Q: What does PBE give for α-Si3N4 (space group P31c) (at 1.5 GPa)?
A: The calculated band gap is 4.67 eV.
In the lab, Si3N4 (P31c) at ambient pressure shows an optical gap of 5.6 eV (powder, diffuse reflectance edge).

Q: What does optB88-vdW give for CoNi₂Pt (space group P2/m) (lattice fixed to that of CoNi₂Cu)?
A: The calculated band gap is 0.00 eV.

Task: estimate the r2SCAN result for GaAl6P7 (space group Cm) (-1% biaxial strain in the (010) plane).
Answer: calculated band gap 1.79 eV

Task: estimate the GW (G0W0 from PBE) result for ScTaO₄ (space group P4̄m2).
Answer: calculated band gap 3.98 eV